Computed values

Formula, Space group, experimental value, Theory, Average volume per atom [Å^3/atom]
CCsNS, "Pnma, orthorhombic", volume 26.31 Å³/atom (diffraction), PBEsol, 25.6
InO6Sc3, "R3, rhombohedral", -, MACE-MPA-0 (machine-learned potential), 12.3